| crystal | symmetry | case | experiment | method | remark | result |
|---|---|---|---|---|---|---|
| Ni8In | I4/mmm, #139 | FM | - | DFT-PBEsol | - | heat of formation -0.01 eV/atom |
| Cu3AsS3Se | Amm2, #38 | - | - | DFT-HSE06 | doubtful: it includes the strain energy of another functional's geometry | energy per atom referenced to the Cm atomic arrangement 2.494 meV per atom |
| Mg10N4SeS3 | P1 | - | - | HSE12s+SOC | - | average electron effective mass 0.26 mₑ |
| MnB4 (manganese tetraboride) | Immm, #71 | - | MnB4 (C2/m): volume = 7.33 Å³/atom (diffraction) | N12 | - | cell volume per atom 7.3 Å³ per atom |